Computed values

When LiPdCrO4 [Imma] is calculated with r²SCAN+U, the density is 4.83 g/cc, the signed distance to the hull of all other phases (positive above) is 211 meV per atom and the DOS at E_F is 0.21 per eV per atom.
We ran r²SCAN, Reuss's bound at 300 K on ZnO (zinc oxide) [P4_2/mnm] and found that its r2SCAN-calculated K_Reuss at room temperature is 130.5 GPa. Measurements on ZnO (wurtzite (B4), P63mc) find a bulk modulus of 136 GPa (powder, 300 K, high-pressure XRD).
When TeSe2 [P-3m1] is calculated with HSE, the calculated energy band gap is 0.33 eV.
We ran GGA-PBEsol on Li12Al3Si4 [I-43d] and found that its enthalpy of formation is -0.16 eV per atom.
When HoCo3B2 [P6/mmm] is calculated with GGA-PBEsol, the density is 9.64 g/cc and the DOS at E_F is 0.49 per eV per atom.
When PbGa2O5 [P2_1/c] is calculated with HSE, the average volume per atom is 12.7 Å3/atom.
When Tc3N [P6_3/mmc] is calculated with r²SCAN, the modulus of rigidity (G) is 177 GPa and the modulus of elasticity in tension is 455 GPa.
When CuTeCl5 [P-1] is calculated with AMSET without the carriers' screening of phonons (r²SCAN's bands fitted to HSE06's, with spin-orbit coupling), the Fröhlich scattering fraction for electrons in the impurity-free crystal at room temperature is 67 %, the n-type power factor anisotropy at room temperature (AMSET, best-axis peak over worst-axis value at the same doping) is 3.8, the (S²σ)_max along the best-performing axis (n-type, T = 300 K, AMSET) is 1.7 μW/(cm K²), the n-type electrical conductivity from AMSET at a carrier density of 10¹⁹ cm⁻³ and T = 300 K is 1 S/cm and the μ_n from AMSET at room temperature and 10¹⁹ electrons/cm³ is 1 cm²/Vs.
When CaLa2Si2S2 (01-18) [R-3m] is calculated with r²SCAN, the workfunction is 3.25 eV.
We ran HSE on Zr(TeO3)2 [P21/c] and found that its calculated smallest direct band-gap energy E_g,dir is 4.86 eV and its calculated E_gap with SO coupling is 4.83 eV.
We ran r²SCAN on LaBiV2O8 (100) [I-4] and found that its surface energy per unit area is 1.00 J m⁻².
When LiAlW2O8 [Cm] is calculated with r²SCAN+U, the calculated smallest direct band-gap energy E_g,dir is 3.46 eV and the calculated E_gap with SO coupling is 2.67 eV.
When HfTe5 (hafnium pentatelluride) [Cmcm] is calculated with vdW-DF3-opt2, the average volume per atom is 33.0 Å3/atom. In experiments on HfTe5 (Cmcm), the volume is 32.95 Å³/atom (diffraction).
When ZnGaGeN3 [Cc] (temperature: 300) is calculated with r²SCAN, the r2SCAN Boltzmann-transport lattice thermal conductivity κ_l along the best-conducting direction at room temperature is 74.88 W m⁻¹ K⁻¹, the isotopically pure average lattice thermal conductivity at room temperature (r2SCAN, BTE) is 77.77 W m⁻¹ K⁻¹, the r2SCAN BTE 4ph share of heat-carrying phonon scattering at room temperature is 3.9 %, the thermal-conductivity-weighted median phonon mean free path at room temperature from r2SCAN BTE calculations is 541.7 nm, the κ_L along a at room temperature (BTE, r2SCAN) is 68.92 W m⁻¹ K⁻¹ and the κ_lat,b (300 K, BTE, r2SCAN) is 72.72 W m⁻¹ K⁻¹.
We ran HSE on LiMg4Ru2H13 [P6_3/mmc] and found that its calculated energy band gap is 4.53 eV.
We ran r²SCAN on AuGe [Pmma] (no spin) and found that its enthalpy of formation is 0.06 eV per atom.
We ran r²SCAN+rVV10 on wurtzite gallium arsenide (11-20) and found that its surface energy per unit area is 0.76 J m⁻². When GaAs (zinc-blende, F-43m) is measured, the surface energy is 0.86 J/m² ((110) face).
We ran Boltzmann equation in r²SCAN on Cs2HgZn2GeTe6 [C2/c] (temperature: 300) and found that its directionally averaged lattice thermal conductivity κ_L at room temperature from the r2SCAN phonon BTE is 0.32 W m⁻¹ K⁻¹, its lowest directional κ_L at room temperature (r2SCAN, phonon BTE) is 0.20 W m⁻¹ K⁻¹, its κ_L,max/κ_L,min at room temperature (r2SCAN, BTE) is 1.88, its mean relative phonon linewidth at room temperature (r2SCAN) is 4.3 % and its off-diagonal share of κ_lat at room temperature with the r2SCAN meta-GGA is 38 %.
We ran r²SCAN on RhGa8 [I4/mcm] and found that its modulus of rigidity (G) is 32 GPa and its modulus of elasticity in tension is 86 GPa.
We ran r²SCAN on Re4Co3Ru [P-6m2] and found that its net spin moment is 0.00 Bohr magnetons per atom.
We ran r²SCAN+rVV10 on Ta4N5 [I4/m] and found that its modulus of rigidity (G) is 187 GPa and its modulus of elasticity in tension is 468 GPa.
When Sc2GaAl [Amm2] is calculated with r²SCAN, the modulus of rigidity (G) is 53 GPa and the modulus of elasticity in tension is 130 GPa.
We ran Boltzmann equation in the hybrid HSE06 on NiGe2O5 [R3] (temperature: 300) and found that its mean relative phonon linewidth at room temperature (HSE06) is 2.1 % and its fraction of the lattice thermal conductivity due to wave-like tunneling at room temperature with the HSE06 hybrid functional is 4.00 %.
We ran r²SCAN on Li2O2 [P-62m] and found that its average volume per atom is 8.0 Å3/atom. Measurements on Li2O2 (P63/mmc) find a volume of 8.37 Å³/atom (diffraction).